formula	space group	system	method	volume [A^3/atom]	measured
HoAu	Cmcm	-	r²SCAN	23.1	HoAu (Pm-3m): volume = 22.20 Å³/atom (diffraction)
CuTeCl5	C2	-	HSE06+D3	24.8	-
TiSeS	R3m	no spin	r2SCAN+rVV10	20.7	-
Y2MgAg6	I4/mmm	-	r²SCAN	20.2	-